| crystal | space group | method | remark | enthalpy of formation [eV per atom] | experimental value |
|---|---|---|---|---|---|
| Ag<sub>3</sub>AlGa<sub>2</sub>O<sub>6</sub> | C2/m | MACE-MPA-0 (machine-learned potential) | - | -1.6 | - |
| SiAsH | P3m1 | PBEsol+D3(BJ) | - | 0.0 | - |
| ordered AlAs<sub>0.5</sub>Sb<sub>0.5</sub> | Pmn2<sub>1</sub> | WC | doubtful: it includes the strain energy of another functional's geometry | -0.3 | - |
| HfSnS4 | Cmmm | r2SCAN | - | -1.0 | - |
| ordered CsCl<sub>0.2</sub>I<sub>0.8</sub> | Immm | r2SCAN | - | -2.0 | - |
| Zn<sub>2</sub>HfO<sub>4</sub> | C2/m | r2SCAN | - | -2.5 | - |
| NaTlI<sub>2</sub> | R3m | PBEsol | - | -1.0 | - |
| LaLuNi<sub>6</sub>Cu<sub>4</sub> | P6/mmm | HSE06 | - | -0.2 | - |
| Au2ZnAsS4 | I-42m | PET-OMAD-S (machine-learned potential) | - | -0.1 | - |
| MgV2O6 | C2/m | HSE06 | doubtful: it includes the strain energy of another functional's geometry | -2.5 | formation enthalpy = -2200 kJ/mol (298 K, Kubaschewski's thermochemical tables) |
| GeGaSbSe | P3m1 | r2SCAN+D3(BJ) | - | -0.3 | - |
| Ta<sub>2</sub>NbVN<sub>4</sub> | Pmm2 | rVV10 | - | -1.2 | - |
| ZrMoSiGe | Pmm2 | PBEsol | - | -0.3 | - |
| Zr2TaRh | P4/mmm | HSE06 | - | -0.5 | - |
| ordered CdAl<sub>0.75</sub>Ga<sub>0.25</sub>AsO | P1 | PBEsol | - | -0.9 | - |
| Pt<sub>5</sub>Cd | P4/mmm | MS2 | doubtful: it includes the strain energy of another functional's geometry | -0.1 | - |